Crystal, Symmetry, Case, Theory, Remark, Result, measured
Sr2AgAs, Fm-3m, on the lattice of Ba2AgAs, GGA-PBEsol, doubtful: the gap is so narrow that the bands may be crossed or inverted, theoretical minimum direct energy gap 0.116 eV, -
CdBeZn2S4, P3m1, +2.25% shear strain between [1-100] and [0001], HISS+SOC, -, theoretical minimum direct energy gap 3.422 eV, -
CsRb3S2, P-4m2, on the lattice of CsRb3Se2, HSE03, -, theoretical minimum direct energy gap 2.427 eV, -
Li2GeO3, Cmc21, on the lattice of Li2SiO3, PBEsol+D3(BJ), -, theoretical minimum direct energy gap 3.995 eV, unstrained Li2GeO3 (Cmc21): optical gap = 6.0 eV
Sr2SiO4, I4/mmm, -, RS-DDH+SOC, -, theoretical minimum direct energy gap 7.220 eV, -
HgSc2Se2Te2, C2, -, r²SCAN, -, theoretical minimum direct energy gap 1.549 eV, -
RbIrS2, R3m, on the lattice of CsIrS2, HSE, -, theoretical minimum direct energy gap 2.373 eV, -
NiAs-type MgS, -, -, TASK, -, theoretical minimum direct energy gap 6.106 eV, -
Y2ScInN4, Cmmm, at 5 GPa, v2-sregTM, -, theoretical minimum direct energy gap 0.961 eV, -
K2CuAuO4, Amm2, -, r²SCAN+rVV10, -, theoretical minimum direct energy gap 1.283 eV, -
Sc2SSe2, Immm, at 3 GPa, HSE, -, theoretical minimum direct energy gap 1.789 eV, -
Ga3AlPAs3, Pmm2, -, DD-r²SCANH, -, theoretical minimum direct energy gap 1.979 eV, -
Sr4MgSe5, R-3m, -, HSE, -, theoretical minimum direct energy gap 3.296 eV; hole effective mass (harmonic mean over directions) 0.501 m_0, -
Al4N3P, P-43m, +0.75% biaxial strain in the (001) plane, HSE, -, theoretical minimum direct energy gap 0.688 eV, -
ScNbO4, C2/m, "+2.4% biaxial strain in the (001) plane, other dimensions held", LDA, -, theoretical minimum direct energy gap 3.639 eV, "unstrained ScNbO4 (monoclinic wolframite-type, P2/c): band gap = 4.8 eV (powder, UV-vis diffuse reflectance)"
Sc3CuO6, P-1, on the lattice of Gd3CuO6, GGA-PBEsol, -, theoretical minimum direct energy gap 0.625 eV, -
MgCdS2, R3m, "+1% uniaxial strain along [0001], other dimensions held", B1WC, -, theoretical minimum direct energy gap 2.808 eV, -
Cd3InAlS6, R3m, on the lattice of Zn3InAlS6, HSE06+D3(BJ), -, theoretical minimum direct energy gap 0.995 eV, -
LiCa2NSe, P4/mmm, -, HSE, -, theoretical minimum direct energy gap 1.872 eV, -
LuSc3In2N6, P3m1, -, HSE, -, theoretical minimum direct energy gap 2.075 eV; hole effective mass (harmonic mean over directions) 0.395 m_0, -
CsKLi2S2, P4mm, on the lattice of CsKLi2Se2, DD-RSH-CAM, -, theoretical minimum direct energy gap 4.137 eV, -
Cd3HgSeTe3, Amm2, on the lattice of Pb3HgSeTe3, HSE, -, theoretical minimum direct energy gap 0.385 eV, -
α-quartz SiO2, P3221, at 3 GPa, GGA-PBEsol, -, theoretical minimum direct energy gap 6.131 eV, "SiO2 (P42/mnm) at ambient pressure: optical gap = 8.75 eV (single crystal, 290 K, optical absorption threshold)"
CaBa4Se3S2, Cm, -, sX-LDA, -, theoretical minimum direct energy gap 2.662 eV, -